Simulation summary

* La₄FeZn (space group C2/c, #15): r²SCAN elastic stiffness constant C44 13.6 GPa, elastic stiffness constant C55 15.6 GPa, elastic stiffness constant C66 7.8 GPa, elastic stiffness constant C15 6.5 GPa, elastic stiffness constant C25 -1.1 GPa, elastic stiffness constant C35 -2.7 GPa
* Cu2Se3 (space group Fdd2): r²SCAN zz component of the Cu electric-field-gradient tensor in its principal axis system -2.15 ×10²¹ V/m², EFG asymmetry parameter η at the Cu site 0.64, magnitude of the Cu quadrupole coupling constant 11.4 MHz, highest NQR transition frequency for Cu 6.09 MHz
* LaRhPt₂Ga₄ (space group R-3m, #166): r²SCAN reflectivity for light of wavelength 450 nm 44 %, reflectivity for light of wavelength 550 nm 47 %, reflectivity for light of wavelength 633 nm 49 %, reflectivity for light of wavelength 650 nm 51 %
* wurtzite ZnTe (space group P63mc): HSE calculated Eg 2.35 eV [measured: ZnTe (P63mc): band gap 2.3 eV (nanostructure, micro-photoluminescence of single nanowires at room temperature)]
* Y₆IrS₅ (space group C2/m, #12): r²SCAN elastic stiffness constant C11 142 GPa, elastic stiffness constant C12 42.4 GPa, elastic stiffness constant C13 50.9 GPa, elastic stiffness constant C22 141 GPa, elastic stiffness constant C23 52.0 GPa, elastic stiffness constant C33 130 GPa
* Ti4Nb2C3As3 (space group C2/c): r²SCAN average Bader charge of Ti 1.59 e, average Bader charge of Nb 1.53 e, average Bader charge of C -1.96 e, average Bader charge of As -1.18 e
* Sr₁₆Cu₈O₂₃ (space group P-1, #2): r²SCAN mean atomic volume 14.8 Å3/atom
* VTe₂ (space group P-6m2, #187): r2SCAN+rVV10 avg. Bader vol. (V) 11.6 Å^3, avg. Bader vol. (Te) 33.2 Å^3
* Y4Ni3Pd (space group Pmm2): r²SCAN L* 79, a* -1, CIELAB b* 2, C* (CIELAB color) 2
* Sc₃Ir₂ (space group P-3m1, #164): r²SCAN unscreened Drude plasma energy 3.88 eV, lowest principal unscreened plasma frequency 3.41 eV, position of the lowest plasmon resonance 12.20 eV, solar absorptance of an opaque sample 49 %, luminous transmittance of a 10 nm thick film 19 %, width of the photon-energy range with hyperbolic dispersion 0.00 eV
* NiRhBO₅ (space group P-1, #2): r2SCAN+U avg. Bader vol. (Ni) 9.4 Å^3, avg. Bader vol. (Rh) 10.1 Å^3, avg. Bader vol. (B) 1.2 Å^3, avg. Bader vol. (O) 10.9 Å^3
* Ag₈Sn₃ (space group C2/m, #12): r²SCAN bulk resistivity times mean free path along the axis where the product is largest 20.1 ×10⁻¹⁶ Ω m²